[r2SCAN+U] cubic Cs2F6MoTl (Fm-3m): mean atomic volume = 20.9 Å3/atom [experiment: volume 20.72 Å³/atom (diffraction)]
[r2SCAN+U+rVV10] YNiO3 (R-3): mean atomic volume = 10.4 Å3/atom
[DFT-r2SCAN] trigonal NaO6OsRa2 (P-3m1): mean atomic volume = 15.0 Å3/atom
[r2SCAN+rVV10] monoclinic As2Li2Sr (P21/m): mean atomic volume = 20.4 Å3/atom
[DFT-HSE06] triclinic Be3ClFH4 (P1): mean atomic volume = 12.0 Å3/atom
[DFT-PBE] orthorhombic BNa2O3Rb (Pmmn): mean atomic volume = 14.3 Å3/atom [experiment: volume 13.81 Å³/atom (diffraction)]
[r2SCAN+rVV10] monoclinic I4Nb (Cc): mean atomic volume = 35.7 Å3/atom
[DFT-r2SCAN] orthorhombic O3Rb3Rh (Cmcm): mean atomic volume = 22.6 Å3/atom
[DFT-r2SCAN] YZnAl (Imma): mean atomic volume = 19.5 Å3/atom
[r2SCAN+rVV10] tetragonal BiNaO6Ti2 (I4mm): mean atomic volume = 12.2 Å3/atom
[DFT-PBE] rhombohedral Ag2Ba2Se3 (R-3m): mean atomic volume = 29.8 Å3/atom
[r2SCAN+rVV10] LiMo2S4F (P-3m1): mean atomic volume = 16.1 Å3/atom
[DFT-r2SCAN] tetragonal AlHTe (I4122): mean atomic volume = 29.6 Å3/atom
[DFT-PBE] monoclinic Fe2Se3 (C2/m): mean atomic volume = 24.7 Å3/atom
[DFT-r2SCAN] cubic LiPb3 (Pm-3m): mean atomic volume = 27.9 Å3/atom
[DFT-r2SCAN] monoclinic C2CdN2 (C2/m): mean atomic volume = 18.1 Å3/atom